{"formula": "In5P3Sb2", "sg": "Cm", "case": "neutral P-on-In antisite (site 5 of 5), 30-atom cell", "xc": "PBEsol+D3(BJ)", "theoretical energy gap between occupied and unoccupied states [eV]": 0.000}
{"formula": "BN", "sg": "P-6m2", "case": "sheet, 1 layer", "experiment": "BN (cubic, F-43m): electron affinity = -0.3 eV", "xc": "rev-vdW-DF2", "EA [eV]": 1.60}
{"formula": "(100)-oriented NbWSi4 surface", "sg": "C2/m", "case": "12.0 Å film", "xc": "GGA-PBEsol", "γ_surf [J/m²]": 2.38}
{"formula": "Ba4Mg2In2Si3Ge", "sg": "Fmm2", "case": "neutral Ge antisite on the Mg site (Ge_Mg) (next to 1 Ge and 2 Si), 24-atom cell, from the pure elements", "xc": "GGA-PBEsol", "formation energy E_f [eV]": -0.43}
{"formula": "Ag2CuSn", "sg": "Pmmn", "xc": "GGA-PBE", "wavenumber of the lowest-lying optical phonon at the Brillouin zone centre (negative if imaginary) [cm^-1]": 49.67}
{"formula": "chalcopyrite ZnGeP2", "sg": "I-42d", "experiment": "formation enthalpy = -0.251 eV/atom", "xc": "MACE-MPA-0 (machine-learned potential)", "E_f [eV per atom]": -0.22}
{"formula": "AuNiSn", "case": "(001) film, about 12 Å thick", "xc": "GGA-PBEsol", "D(E) averaged from about 0.2 eV below to about 0.2 eV above EF [states/eV per atom]": 0.680}
{"formula": "Na5NiSO2", "sg": "P4/mmm", "case": "neutral N interstitial (N_i), 36-atom cell", "xc": "r2SCAN+rVV10", "remark": "doubtful", "D(E) averaged from about 0.4 eV below to about 0.4 eV above EF [states/eV per atom]": 0.230, "spin polarisation in the vicinity of the Fermi level [%]": -66.04}
{"formula": "(001)-oriented Al2Cu surface", "sg": "C2/m", "case": "18.0 Å film", "xc": "GGA-PBE", "D(E) averaged from about 0.2 eV below to about 0.2 eV above EF [states/eV per atom]": 0.353}
{"formula": "metacinnabar (HgS)", "experiment": "volume = 25.05 Å³/atom (diffraction)", "xc": "DFT-LDA", "V/N [A^3/atom]": 24.8}
{"formula": "MgZnO2", "sg": "R-3m", "case": "(11-20) surface, 9.0 Å film", "xc": "GGA-PBE", "ionization potential [eV]": 4.57}
{"formula": "(001)-oriented CaMgSi surface", "sg": "Pnma", "case": "12.4 Å film", "xc": "HSE06 hybrid DFT", "remark": "doubtful: the step to a band edge, which was taken from another method's bands, may not hold here", "EA [eV]": 2.25}
{"formula": "Au6SnGe", "sg": "Pmm2", "case": "Pb incorporated on the Sn sublattice (Pb_Sn), 1 in 4", "xc": "PBE+D3", "D(E) averaged from about 0.4 eV below to about 0.4 eV above EF [states/eV per atom]": 0.283}
{"formula": "In3NAs2", "sg": "P3m1", "case": "Ge substituting for As (site 1 of 2), 25% Ge", "xc": "DFT-LDA", "lattice parameter a [Å]": 3.937, "lattice constant c [Å]": 10.20, "average of the 4 shortest interatomic distances from the doping site [Å]": 2.609, "ΔV_atom/V_atom [%]": -0.691}
{"formula": "(11-20)-oriented Ag2ClBr surface", "sg": "R-3m", "case": "7.9 Å film", "xc": "PBE+D3(BJ)", "ionization potential [eV]": 5.79}
{"formula": "1T-SnSe2", "sg": "P-3m1", "case": "sheet, 2 layers", "xc": "PBE+D3(BJ)", "cleavage energy [J/m²]": 0.37}